First-principles data

[r²SCAN] spinel CuRh2S4: E_form = -0.6 eV/atom
[revTPSS] CdP4 (cadmium tetraphosphide) (space group P2_1/c, #14): E_form = -0.1 eV/atom
[r2SCAN+D4] orthorhombic holmium ferrite: E_form = -2.9 eV/atom; vs experiment: formation enthalpy -1364 kJ/mol (298.15 K, solid-state electrochemical cells and DSC)
[SCAN] monoclinic CaSi2O5: E_form = -3.1 eV/atom; vs experiment: CaSi2O5 (P-1): formation enthalpy -2483 kJ/mol (by high-temperature oxide melt calorimetry)
[r2SCAN+D4] Li2SiO3 (dilithium metasilicate) (space group Cmc2_1, #36): E_form = -2.8 eV/atom; vs experiment: formation enthalpy -1648.1 kJ/mol (298 K)
[PBE] spinel ZnSc2S4: E_form = -1.6 eV/atom
[BLYP] A15 Mo3Si (space group Pm-3n): E_form = -0.2 eV/atom; vs experiment: formation enthalpy -125 kJ/mol, or -0.324 eV per atom (give or take 0.016, at 298 K, by combustion calorimetry)
[r2SCAN+D4] Ca1 O5 Te2 (space group P2_1/c, #14): E_form = -1.8 eV/atom
[vdW-DF-cx] tetragonal barium titanium oxide (space group P4mm, #99): E_form = -3.3 eV/atom; vs experiment: formation enthalpy -1659.8 kJ/mol (298 K)
[PBEsol] B2 Bi4 O9 (space group P2_1/c, #14): E_form = -1.7 eV/atom
[revPBE] rock-salt VO (space group Fm-3m): E_form = -1.5 eV/atom; vs experiment: formation enthalpy -432 kJ/mol (298 K)
[r2SCAN, corrected for spin-orbit coupling] 7M weberite calcium pyrotantalate: E_form = -3.3 eV/atom
[vdW-DF3-opt2] Nowotny–Juza LiCdP: E_form = -0.5 eV/atom
[B3LYP] CdCl2-type manganese dichloride (remark: it relaxed far from the starting structure): E_form = -1.6 eV/atom; vs experiment: formation enthalpy -115.2 kcal/mol, or -1.665 eV/atom (CdCl2 type, 298 K)
[rev-vdW-DF2] olivine dicobalt silicate: E_form = -1.6 eV/atom; vs experiment: formation enthalpy -1411 kJ/mol (orthorhombic)
[HSE06] MnNb2O6 (space group Pbcn): E_form = -2.6 eV/atom
[PBEsol] Rb2ZrF6 (rubidium hexafluorozirconate) (space group P-3m1, #164): E_form = -3.4 eV/atom
[rVV10] lacunar spinel GaNb4S8: E_form = -1.1 eV/atom
[r2SCAN0] K2SO4 (sulfate of potash) (space group Pnma, #62): E_form = -2.1 eV/atom; vs experiment: formation enthalpy -1434 kJ/mol (298 K)
[revPBE] PrScO3 (space group Pnma): E_form = -3.3 eV/atom
[LDA] demicheleite-(Br) (bismuth thiobromide): E_form = -0.6 eV/atom; vs experiment: formation enthalpy -168 kJ/mol, or -0.581 eV per atom (give or take 0.02, at 298 K, from decomposition pressures)
[BEEF-vdW] cubic cobaltous oxide (space group Fm-3m, #225): E_form = -0.6 eV/atom; vs experiment: formation enthalpy -237.9 kJ/mol
[PBE+U] spinel CdFe2O4 (space group Fd-3m): E_form = -1.5 eV/atom; vs experiment: formation enthalpy -1065 kJ/mol (298 K)
[r2SCANh] P2 S6 Sn1 (space group R3, #146): E_form = -0.4 eV/atom